Task: estimate the PBE result for PdTiSi$_{2}$ (Pmc2$_{1}$) (+2% (010) biaxial strain).
Answer: d$_{max}$ from Si to its first coordination shell 2.928 Å and (010) out-of-plane strain -2.570 %

Task: estimate the SevenNet-0 (machine-learned potential) result for Sc2TiBiO6 (R3).
Answer: lowest optical-branch frequency at the BZ center (negative for an imaginary mode) 66.27 cm^-1

Task: estimate the MACE-MPA-0 (machine-learned potential) result for silver niobium oxide (P4/mbm).
Answer: atomic volume 13 Å^3/atom
Experimentally, AgNbO3 (Pbcm) has a volume of 12.15 Å³/atom (292 K, diffraction).

Q: What does PET-MAD-S 1.6 (machine-learned potential) give for Pb2InNbO6 (P4/mmm)?
A: The atomic volume is 14 Å^3/atom.